Computed values

[hybrid DFT (HSE06)] Ba4Bi2S (I4/mmm): volume = 44.7 Å³ per atom
[DFT (r2SCAN)] Chevrel-phase Mo3S4: volume = 19.3 Å³ per atom [expt.: volume 18.99 Å³/atom (diffraction)]
[SevenNet-l3i5 (machine-learned potential)] Pd3Ni3GeSi5 (P4mm), -2.4% uniaxial strain along [110] (remark: doubtful: it relaxed to a cell whose proportions differ from the given one's by over 8%): volume = 13.0 Å³ per atom
[DFT (r2SCAN)] Ba5N2SeS (Cm): volume = 30.6 Å³ per atom
[PET-OMat-S+D3(BJ) (machine-learned potential)] polar orthorhombic hafnium oxide (Pca21), -2.25% uniaxial strain along [001]: volume = 10.9 Å³ per atom [expt.: unstrained HfO2 (P21/c): volume 11.53 Å³/atom (diffraction)]
[DFT (PBEsol)] CaMn2NbO6 (P1): volume = 11.5 Å³ per atom
[DFT (PBEsol)] Co3Al4 (I4/mmm), +1.5% biaxial strain in the (001) plane: volume = 12.5 Å³ per atom
[GFN1-xTB (tight binding)] TaSi3CGe3 (P3m1): volume = 19.2 Å³ per atom
[PET-OMat-S (machine-learned potential)] Sc3Ni2Hg (P4/mmm): volume = 17.9 Å³ per atom
[SevenNet-0 (machine-learned potential)] Y4CoCuS2 (Amm2), -3% biaxial strain in the (001) plane: volume = 20.4 Å³ per atom
[HSE06+D3] C6H18Si2Po (C2/c): volume = 11.1 Å³ per atom
[PET-MAD-S 1.6 (machine-learned potential)] Ba2SeH2 (I4/mmm), -1.6% uniaxial strain along [100]: volume = 23.9 Å³ per atom
[hybrid DFT (HSE06)] CdZrO3 (cadmium zirconate) (Pnma), at 20 GPa: volume = 11.5 Å³ per atom
[SevenNet-0 (machine-learned potential)] Ru6Al4SiGe (C2/m), +1% uniaxial strain along [100]: volume = 13.4 Å³ per atom
[SevenNet-l3i5 (machine-learned potential)] Mo2B (dimolybdenum boride) (P-31m): volume = 13.0 Å³ per atom [expt.: Mo2B (I4/mcm): volume 12.15 Å³/atom (diffraction)]
[hybrid DFT (HSE06)] rock-salt SnSe (Fm-3m), +2.25% biaxial strain in the (111) plane: volume = 27.6 Å³ per atom [expt.: unstrained SnSe (Fm-3m): volume 27.27 Å³/atom (diffraction)]
[DFT (r2SCAN)] PbO2 (lead dioxide) (I41/amd): volume = 16.1 Å³ per atom [expt.: PbO2 (P42/mnm): volume 13.88 Å³/atom (diffraction)]
[PET-OMat-S (machine-learned potential)] PuF3 (plutonium trifluoride) (P63/mmc), +2.4% uniaxial strain along [11-20]: volume = 13.6 Å³ per atom
[DFT (r2SCAN)] CaZrN2 (P4/nmm): volume = 16.1 Å³ per atom
[MS1] Nb4RuAlC2 (P-6m2): volume = 14.1 Å³ per atom
[DFT (LDA)] Ti7C2N5 (C2/m), at 8 GPa: volume = 9.1 Å³ per atom
[r²SCAN+rVV10] YInCl6 (C2/c): volume = 28.0 Å³ per atom
[SevenNet-0 (machine-learned potential)] Eu2CN2O2 (P-3m1): volume = 15.5 Å³ per atom
[BEEF-vdW] FeNiP (P-62m): volume = 11.0 Å³ per atom
[PET-OMAD-S (machine-learned potential)] Al7AsSb6 (I-4m2): volume = 28.2 Å³ per atom
[DFT (PBEsol)] Sc3RuIr2Al3 (P-62m): volume = 16.4 Å³ per atom
[MACE-MPA-0 (machine-learned potential)] PtPd2Al (Fmmm), +2% uniaxial strain along [100]: volume = 15.2 Å³ per atom
[HISS] NbNiSi3 (Cmmm): volume = 13.9 Å³ per atom
[DFT (LDA)] MgRh2CoC (P4/mmm) (remark: doubtful): volume = 11.9 Å³ per atom
[PET-OMAD-S (machine-learned potential)] Pt4AgPdPb2 (I4/mmm): volume = 17.0 Å³ per atom
[DFT (PBEsol)] La2Si2O7 (lanthanum disilicate) (Fd-3m): volume = 11.3 Å³ per atom [expt.: La2Si2O7 (P-1): volume 13.17 Å³/atom (diffraction)]
[DFT (PBEsol)] W4ReMo3Sn4 (Amm2), -1.5% biaxial strain in the (100) plane: volume = 17.9 Å³ per atom